Computed values

D022 VNi₃, at 300 K by r2SCAN (remark: metallic, and in good metals electrons carry most of the heat; the lattice part leaves out scattering by electrons, so may be too high) → electronic thermal conductivity by Wiedemann Franz at 300 K 54 W/(m K), lattice thermal conductivity 24 W/(m K), isotopically pure lattice thermal conductivity 27 W/(m K), lattice thermal conductivity in 100 nm grains 18 W/(m K), lattice thermal diffusivity 6.8 mm²/s, isochoric heat capacity 3.49 MJ/(m³ K), heat capacity weighted anharmonic linewidth percent of frequency 0.49
monoclinic Pt₃Si, at 300 K by r2SCAN (remark: metallic, and in good metals electrons carry most of the heat; the lattice part leaves out scattering by electrons, so may be too high) → electronic thermal conductivity by Wiedemann Franz at 300 K 26 W/(m K), lattice thermal conductivity (a) 3.4 W/(m K), lattice thermal conductivity (b) 2.0 W/(m K), lattice thermal conductivity (c) 3.0 W/(m K)
tau-manganese aluminum (P4/mmm), at 300 K by r2SCAN (remark: metallic, and in good metals electrons carry most of the heat; the lattice part leaves out scattering by electrons, so may be too high) → electronic thermal conductivity by Wiedemann Franz at 300 K (PBEsol) 52 W/(m K), lattice thermal conductivity 28 W/(m K), isotopically pure lattice thermal conductivity 28 W/(m K), lattice thermal conductivity in 100 nm grains 20 W/(m K), lattice thermal diffusivity 10 mm²/s, isochoric heat capacity 2.66 MJ/(m³ K), heat capacity weighted anharmonic linewidth percent of frequency 0.60
Ti2GaN (P63/mmc), at 300 K by r2SCAN (remark: metallic, and in good metals electrons carry most of the heat; the lattice part leaves out scattering by electrons, so may be too high) → electronic thermal conductivity by Wiedemann Franz at 300 K 33 W/(m K), lattice thermal conductivity (a) 20 W/(m K), lattice thermal conductivity (b) 20 W/(m K), lattice thermal conductivity (c) 13 W/(m K)
metallic rhodium, at 300 K by r2SCAN (remark: metallic, and in good metals electrons carry most of the heat; the lattice part leaves out scattering by electrons, so may be too high) → electronic thermal conductivity by Wiedemann Franz at 300 K 160 W/(m K), lattice thermal conductivity 50 W/(m K), isotopically pure lattice thermal conductivity 50 W/(m K), lattice thermal conductivity in 100 nm grains 32 W/(m K), lattice thermal diffusivity 18 mm²/s, isochoric heat capacity 2.85 MJ/(m³ K), heat capacity weighted anharmonic linewidth percent of frequency 0.35 [experiment: thermal conductivity 150 W/(m K) (at STP)]
VPt (P4/mmm), at 300 K by r2SCAN (remark: metallic, and in good metals electrons carry most of the heat; the lattice part leaves out scattering by electrons, so may be too high) → electronic thermal conductivity by Wiedemann Franz at 300 K 56 W/(m K), lattice thermal conductivity (a) 25 W/(m K), lattice thermal conductivity (b) 25 W/(m K), lattice thermal conductivity (c) 9.0 W/(m K)
Pd₃In₇ (Im3̄m), at 300 K by r2SCAN (remark: metallic, and in good metals electrons carry most of the heat; the lattice part leaves out scattering by electrons, so may be too high) → electronic thermal conductivity by Wiedemann Franz at 300 K 58 W/(m K), lattice thermal conductivity 1.9 W/(m K), isotopically pure lattice thermal conductivity 1.9 W/(m K), lattice thermal conductivity in 100 nm grains 1.2 W/(m K), lattice thermal diffusivity 1.0 mm²/s, isochoric heat capacity 1.88 MJ/(m³ K), heat capacity weighted anharmonic linewidth percent of frequency 3.6
Ti₆Ge₅ (Ibam), at 300 K by r2SCAN (remark: metallic, and in good metals electrons carry most of the heat; the lattice part leaves out scattering by electrons, so may be too high) → electronic thermal conductivity by Wiedemann Franz at 300 K 4.2 W/(m K), lattice thermal conductivity 5.9 W/(m K), isotopically pure lattice thermal conductivity 6.3 W/(m K), lattice thermal conductivity in 100 nm grains 4.2 W/(m K), lattice thermal diffusivity 2.5 mm²/s, isochoric heat capacity 2.39 MJ/(m³ K), heat capacity weighted anharmonic linewidth percent of frequency 0.63
D011 nickel trialuminide, at 300 K by r2SCAN (remark: metallic, and in good metals electrons carry most of the heat; the lattice part leaves out scattering by electrons, so may be too high) → electronic thermal conductivity by Wiedemann Franz at 300 K 53 W/(m K), lattice thermal conductivity (a) 5.5 W/(m K), lattice thermal conductivity (b) 6.5 W/(m K), lattice thermal conductivity (c) 5.3 W/(m K)
A7 elemental phosphorus (R3̄m), at 300 K by r2SCAN+rVV10 (remark: metallic, and in good metals electrons carry most of the heat; the lattice part leaves out scattering by electrons, so may be too high) → electronic thermal conductivity by Wiedemann Franz at 300 K (r2SCAN) 19 W/(m K), lattice thermal conductivity (a) 32 W/(m K), lattice thermal conductivity (b) 32 W/(m K), lattice thermal conductivity (c) 10 W/(m K) [experiment: P (Cmce): thermal conductivity 34 W/(m K) (along c, 295 K, time-domain thermoreflectance); P (yellow, I-43m): thermal conductivity 0.236 W/(m K)]
Co₃Ru (P6̄m2), at 300 K by r2SCAN (remark: metallic, and in good metals electrons carry most of the heat; the lattice part leaves out scattering by electrons, so may be too high) → electronic thermal conductivity by Wiedemann Franz at 300 K (PBEsol) 46 W/(m K), lattice thermal conductivity 8.4 W/(m K), isotopically pure lattice thermal conductivity 8.5 W/(m K), lattice thermal conductivity in 100 nm grains 7.1 W/(m K), lattice thermal diffusivity 2.5 mm²/s, isochoric heat capacity 3.34 MJ/(m³ K), heat capacity weighted anharmonic linewidth percent of frequency 1.5
Mn5Si3-type Y₅Si₃, at 300 K by r2SCAN (remark: metallic, and in good metals electrons carry most of the heat; the lattice part leaves out scattering by electrons, so may be too high) → electronic thermal conductivity by Wiedemann Franz at 300 K 5.5 W/(m K), lattice thermal conductivity 4.0 W/(m K), isotopically pure lattice thermal conductivity 4.0 W/(m K), lattice thermal conductivity in 100 nm grains 2.3 W/(m K), lattice thermal diffusivity 2.5 mm²/s, isochoric heat capacity 1.57 MJ/(m³ K), heat capacity weighted anharmonic linewidth percent of frequency 1.7